Compound	Symmetry	System	Method	Remark	Result
defect chalcopyrite Al2CdTe4	-	-	the study of doping limits (r²SCAN+rVV10, against HSE06's band edges)	-	p-type doping limit above the valence-band top 0.45 eV; n-type doping limit below the conduction-band bottom 0.55 eV; lower doping limit 0.45 eV
Br7CuHg3	R-3, No. 148	neutral Hg vacancy	r²SCAN+rVV10	unsure	change of the net moment by a vacancy 0.00 μB
La2Sb	I4/mmm	(102) surface	r²SCAN+rVV10	-	surface energy 0.96 J/m²
GaMg9Se12Zn2	Cm, No. 8	-	r2SCAN	or more	hole mass in the heaviest direction 50 mₑ
Gd2Si2O7	Pnma	-	an estimate of Ce³⁺'s light (PBEsol ΔSCF and a learned potential's force constants)	-	estimated Stokes shift of Ce³⁺ 0.24 eV; estimated width of each of Ce³⁺'s two emission bands at 300 K 204 meV
NdP2S7Tl	P2_1/c, No. 14	-	r²SCAN+rVV10	-	formation energy -0.90 eV per atom
In3KO12Ta3W	R-3m, No. 166	-	r2SCAN	-	density 7.35 g/cm³; energy above competing phases 75 meV/atom; cohesive energy 6.10 eV/atom; states at Fermi level 0.15 per eV per atom
Co2FeSi3(110) surface	P2_12_12_1, No. 19	-	r2SCAN	-	work function 5.10 eV